ordered Ge₀.₂₅Si₀.₇₅O₂ [C2], +2.4% biaxial strain in the (001) plane / PET-OMAD-S (machine-learned potential) / strain energy Es: 2.547 meV per atom / mean in-plane stress (negative in compression): 1.111 GPa
ordered Ta₀.₂₅Nb₀.₇₅As₀.₅P₀.₅ [Cm] / DFT-PBE / formation energy: -0.81 eV/atom
InGaTe₃ [P6₃/mmc] / PET-OMat-S (machine-learned potential) / cell volume per atom: 33.2 Å³/atom
ordered MgSn₀.₅Si₀.₅N₂ [I-4], +1.6% uniaxial strain along [001] / DFT (LDA) / electron effective mass: 0.25 m₀
Hf₂CSe₂ [I4/mmm] / PBE+D3(BJ) (remark: doubtful) / density of states within about 0.2 eV of the Fermi energy: 0.109 states/eV per atom
ordered Si₁.₅Ge₀.₅C [Pmm2] / PET-OMat-S (machine-learned potential) / bulk modulus B0: 136 GPa
Hf₃Sn₃N₈ [P-6] / DFT-PBE / bulk modulus B0: 117 GPa
Cu₂O (copper(I) oxide) [Pn-3m], -1.2% biaxial strain in the (001) plane / DFT-r2SCAN / direction-averaged hole mass mh (harmonic mean): 0.451 m₀ / strain energy Es: 0.808 meV per atom / mean in-plane stress (negative in compression): -0.691 GPa; vs lab value: unstrained Cu2O (cuprite, Pn-3m): hole mass = 0.58 m_e
Sc2InGaO6 [P-3m1], +2% biaxial strain in the (0001) plane, other dimensions held / DFT-PBEsol (remark: without LO-TO splitting) / maximum zone-center phonon frequency (no LO-TO splitting): 606 cm-1
ScPb2NbO6 [Pmm2] / DFT-PBE / distance from scandium to the furthest atom in its first coordination sphere: 2.159 Å
ordered Sn₀.₅Si₁.₅GeC [Cm] / DFT-PBEsol / cell volume per atom: 15.9 Å³/atom
ordered Ga₀.₂₅Al₀.₇₅N [P3m1] / HSEsol / computed smallest direct gap: 4.473 eV; vs lab value: Ga0.25Al0.75N (alloy, wurtzite, P63mc): band gap = 5.25 eV (film, 300 K, deep-UV photoluminescence)